DFT results

formula & symmetry & system & observed & theory & heat of formation [eV atom⁻¹] \\
\hline
Br2Cl2Na2V & Cmmm, no. 65 & - & - & r2SCAN+U & -1.72 \\
CoCrSi & Pnma, no. 62 & - & - & DFT (r2SCAN) & -0.38 \\
barium zirconium selenide & P-1, no. 2 & - & - & r2SCAN+rVV10 & -1.87 \\
I2Pb3S2 & C2/m, no. 12 & - & - & rev-vdW-DF2 & -0.61 \\
InPd9 & P4/m, no. 83 & - & Pd0.9In0.1 (alloy, Fm-3m): formation enthalpy = -22.61 kJ/mol (320 K, liquid-tin solution calorimetry) & DFT-PBE & -0.19 \\
Zr2Cu & I4/mcm & no spin & Zr2Cu (I4/mmm): formation enthalpy = -33 kJ/mol (by calorimetry) & DFT (r2SCAN) & -0.11 \\
K3Na3Tl2Br8 & R-3m & - & - & r2SCAN+rVV10 & -1.62 \\
CuO6Pa2 & Immm, no. 71 & - & - & DFT (r2SCAN) & -3.08 \\
iron trihydroxide & Cc, no. 9 & - & Fe(OH)3 (phase not stated): formation enthalpy = -823 kJ/mol (298.15 K) & r2SCAN+U+rVV10 & -1.30 \\
BaFe2O4 & P-62c & - & - & r2SCAN+U & -2.14 \\
CsPtRb & P63/mmc, no. 194 & - & - & DFT-PBE & 0.05 \\
SmTl3 & Pm-3m, no. 221 & - & formation enthalpy = -37.91 kcal/mol (AuCu3 type, 298 K, DTA) & DFT (r2SCAN) & -0.37 \\
AgGdSn2 & P4/mmm, no. 123 & - & - & DFT (r2SCAN) & -0.43 \\
SmMgCu & P-62m & - & - & DFT (r2SCAN) & -0.19 \\
FeGeF8 & Pmn21 & - & - & r2SCAN+U+rVV10 & -2.28 \\
(H3O)Br·H2O & Pmc21, no. 26 & - & - & r2SCAN+rVV10 & -0.92 \\
CaF11NaZr2 & Cm, no. 8 & - & - & DFT (r2SCAN) & -3.97 \\
Al3PS3 & Pc, no. 7 & - & - & r2SCAN+rVV10 & -1.09 \\
CuF6KMn2 & R32, no. 155 & - & - & DFT (r2SCAN) & -2.52 \\
ClCs2F5V2 & Amm2, no. 38 & - & - & r2SCAN+U & -2.82 \\
SrHBr & P4/nmm & - & - & r2SCAN+rVV10 & -1.63 \\
AuHf2RhSn2 & P-4m2, no. 115 & - & - & DFT (r2SCAN) & -0.74 \\
AgCl2Cu & I-42d, no. 122 & - & - & DFT-PBE & -0.44 \\
full-Heusler AuBa2Sb & - & - & - & r2SCAN+rVV10 & -1.10 \\
double perovskite Ca2FeO6Ta & - & - & - & r2SCAN+U & -3.02 \\
F6LiNi2 & Cmmm, no. 65 & - & - & r2SCAN+U & -2.32 \\
LaNb2VO6 & Amm2 & - & - & DFT (r2SCAN) & -2.96 \\
niobium dinitride & I4/mcm, no. 140 & - & - & DFT (r2SCAN) & -0.54 \\
Br6Cs2NaU & Fm-3m, no. 225 & - & - & r2SCAN+rVV10 & -1.91 \\
CoB2O3F2 & Cmc21 & - & - & r2SCAN+U+rVV10 & -2.50 \\
BiNa & I41/amd, no. 141 & - & BiNa (P4/mmm): formation enthalpy = -63.5 kJ/mol (powder) & DFT (r2SCAN) & -0.29 \\
Co16Fe6Y7 & Fm-3m, no. 225 & - & - & DFT (r2SCAN) & -0.10 \\